First-principles data

Q: What does r²SCAN give for orthorhombic RuWO5 in Amm2, No. 38 (ε_biax = +1.5% in the (010) plane)?
A: The average volume per atom is 13 Å3/atom.

Task: estimate the GGA-PBEsol result for hexagonal RhCo3 in P-6m2, No. 187.
Answer: mass density 10.27 g cm⁻³, mean distance to the closest neighbouring atom 2.455 angstrom, a-axis lattice constant 2.550 angstrom, lattice constant c 8.029 angstrom and Rh-site bond length averaged over the 12 nearest neighbours 2.554 angstrom

Task: estimate the r²SCAN result for Cr2WMoN4 in P3m1 (-1% biaxial strain in the (0001) plane).
Answer: N(E) within ~0.2 eV of E_F 0.509 states/eV per atom

Q: What does r2SCAN+D3(BJ) give for trigonal ordered In0.5Ga0.5S0.25Se0.75 in P3m1, No. 156?
A: The computed energy band gap is 0.8 eV.

Q: What does GGA-PBE give for monoclinic ordered Mg0.375Zn0.625Se in Pm, No. 6 (remark: doubtful: it includes the strain energy of another functional's geometry)?
A: The formation energy is -0.9 eV atom⁻¹.

Task: estimate the HSE result for a free-standing 2D crystal of ordered PbSnI3.5Br0.5 (biaxially strained in plane by +2%).
Answer: computed minimum direct band gap 3.131 eV

Q: What does DFT-LDA give for Sc4InGaN6 in C2/m?
A: The directional harmonic mean hole mass ⟨1/m_h*⟩⁻¹ is 0.534 mₑ.

Task: estimate the PBE+D3(BJ) result for trigonal ordered GaTe0.25Se0.75 in P3m1, No. 156 (+1% [0001] uniaxial strain, lateral dimensions fixed).
Answer: lowest optical phonon frequency at Γ (imaginary shown as negative) 21.42 cm⁻¹

Task: estimate the GGA-PBE result for trigonal ordered Sc0.5Al0.5N in P3m1, No. 156 (ε_[11-20] = +1.2%, uniaxial).
Answer: energy difference ΔE with respect to the unstrained lattice 0.941 meV atom⁻¹ and uniaxial stress (+ tensile, − compressive) 2.034 GPa

Task: estimate the PET-OMat-S+D3(BJ) (machine-learned potential) result for tetragonal SnSe2 in P42/mnm, No. 136.
Answer: average volume per atom 28 Å3/atom
When SnSe2 (P-3m1) is measured, the volume is 25.64 Å³/atom (diffraction).

Q: What does PET-OMat-S (machine-learned potential) give for orthorhombic FeHf2NbO8 in Cmm2, No. 35?
A: The average volume per atom is 12 Å3/atom.

Task: estimate the r²SCAN result for rhombohedral Co2Mn3SbO8 in R-3m, No. 166.
Answer: magnetic moment per atom 0.6 μ_B/atom